We ran r²SCAN on CaIr2Si2 [I4/mmm] (non-spin-polarized) and found that its G is 101 GPa and its E is 247 GPa. We ran HSE on SrV4O8 [C2/m] (remark: the magnetic order is undecided) and found that its net magnetic moment μ is 0.46 μB per atom. When orthorhombic SiP [Cmc21] is calculated with derived from diffusion Monte Carlo on cohesion (with LDA's fixed nodes) and from the RPA on formation and cohesion (on r²SCAN's orbitals), the RPA underbinding in the cohesive energy is 0.08 eV atom⁻¹. We ran r²SCAN+U on CaMo2O4 [I41/amd] and found that its mean atomic volume is 13.6 Å³/atom. When La3Ni2Ge2 [Pbcm] is calculated with GGA-PBEsol, the ρ is 7.64 g/cc, the ΔE vs. competing phases is 13 meV/atom and the electronic DOS g(E_F) is 0.84 per eV per atom. When Cu2NiTeO6 [Ibca] is calculated with r²SCAN+U+rVV10, the ρ is 6.30 g/cc and the ΔE vs. competing phases is 14 meV/atom. We ran spin-polarised G0W0@HSE06 on manganese dioxide [I4/m] and found that its HSE06+G0W0 offset of the lowest empty d level above the conduction band minimum is 0.00 eV. When Cu2CoO4 [C2/m] is calculated with r²SCAN, the ρ is 6.20 g/cc, the ΔE vs. competing phases is 163 meV/atom, the cohesion energy is 4.18 eV atom⁻¹ and the electronic DOS g(E_F) is 0.24 per eV per atom. We ran r²SCAN on a (116)-oriented surface of chalcopyrite zinc tin arsenide and found that its surface energy is 0.74 J m⁻². Measurements on LiGaO2 (Pna21) find a band gap of 5.6 eV (powder, optical band gap). When β-lithium gallate is calculated with r²SCAN, the theoretical E_g is 3.97 eV. We ran r²SCAN+rVV10 on a (100)-oriented surface of defect chalcopyrite cadmium thiogallate and found that its surface energy is 0.73 J m⁻². We ran PBEsol+DMFT at 600 K with a fixed double counting on Nb3S2 [I4/mmm] and found that its magnetic-ion share of the DMFT DOS at the gap edge where that share is smaller (0 if gapless or if a wide band sets the gap) is 0.00 %.